Within DFT-PBE, Ta3CrFe3Ni9 [P-6m2, #187] is found to have a length of lattice vector a of 5.159 angstrom and a unit cell dimension c of 8.364 angstrom.
ordered Ga0.5Al0.5Sb0.25As0.75 [Fmm2, #42] was studied in DFT-PBEsol, where its length of lattice vector a equals 8.204 angstrom, its length of lattice vector b equals 8.210 angstrom, its unit cell dimension c equals 11.57 angstrom, its density ρ equals 4.601 g/cm^3, its average nearest-neighbor distance equals 2.484 angstrom and its shortest center-to-vertex distance in the Al coordination polyhedron equals 2.458 angstrom.
Within PBE0, ordered GeS0.5Se0.5 [Amm2, #38] is found to have a theoretical E_g^dir of 1.951 eV. In experiments on GeS0.5Se0.5 (alloy, Pnma), the smallest direct gap is 1.38 eV (polarised absorption and photoreflectance).
Within DFT-r2SCAN, a sheet of H2FeO2 (+1% biaxial strain in its plane) is found to have a theoretical E_gap of 0.26 eV.
Within DFT (LDA), ordered Al0.5In0.5N [R-3m, #166] (uniaxially strained by +2.25% along [0001]) (remark: without LO-TO splitting) is found to have a highest phonon wavenumber at q = 0 (without LO–TO splitting) of 605 cm-1.
IrAl2 [P4/mmm] was studied in PW91, where its mean atomic volume equals 17.3 Å^3/atom.
Within DFT (LDA), 3R-MoS2 [R3m] (+0.75% biaxial strain in the (0001) plane) (remark: without LO-TO splitting) is found to have a highest phonon wavenumber at q = 0 (without LO–TO splitting) of 466 cm-1. When unstrained MoS2 (P63/mmc) is measured, the highest zone-centre phonon is 470 cm⁻¹ (300 K, infrared reflectivity).
SrZrO2Se [P4/mmm, #123] (keeping the SrZrO2S lattice) was studied in DFT-PBEsol (remark: without LO-TO splitting), where its highest phonon wavenumber at q = 0 (without LO–TO splitting) equals 452 cm-1.
Within SevenNet-l3i5 (machine-learned potential), Cu3In2AlO6 [P-3m1, #164] is found to have a mean atomic volume of 12.8 Å^3/atom.
Within PET-OMAD-S (machine-learned potential), Al4N2AsSb [P-42m] (remark: without LO-TO splitting) is found to have a highest phonon wavenumber at q = 0 (without LO–TO splitting) of 662 cm-1.
Cs2HfWCl6 [P-3m1, #164] was studied in DFT-PBEsol, where its theoretical E_gap equals 0.53 eV.
Within DFT-PBEsol, Al3P2As [P3m1, #156] (keeping the Ga3P2As lattice) is found to have a lowest zone-centre optic mode frequency (negative when imaginary) of 73.45 cm-1.
Within MACE-MPA-0 (machine-learned potential), ZrTa3Si4 [Pmm2, #25] is found to have a ΔE_f of -0.30 eV per atom.
Within AM05, ordered W0.5Mo0.5N [Imm2, #44] is found to have a D(E) averaged from about 0.2 eV below to about 0.2 eV above E_F of 0.436 states/eV per atom.
Within LAK, ZrSiGeC [R3m, #160] (remark: doubtful: it includes the strain energy of another functional's geometry) is found to have a ΔE_f of -0.05 eV per atom.
CuNiF4 [Cmmm, #65] was studied in WC, where its D(E) averaged from about 0.2 eV below to about 0.2 eV above E_F equals 0.713 states/eV per atom, its spin polarisation of the electronic states near the Fermi level equals -94.60 % and its largest local magnetic moment (spin contribution) equals 1.737 Bohr magnetons.